Calculated properties

At the PBEsol level, ordered Ge0.1Si0.9 (I-4m2) shows a cell parameter a of 3.862 Å, a unit cell dimension c of 27.22 Å, a calculated density of 2.662 g/cm^3, a ⟨dNN⟩ of 2.359 Å, a shortest bond length from Ge to its first coordination sphere of 2.386 Å and a distance from Ge to its farthest first-shell neighbor of 2.386 Å.
At the MACE-MPA-0 (machine-learned potential) level, CoFe (Cmmm) shows a compression modulus of 205 GPa. Measurements on CoFe (Pm-3m) find a bulk modulus of 188 GPa (300 K).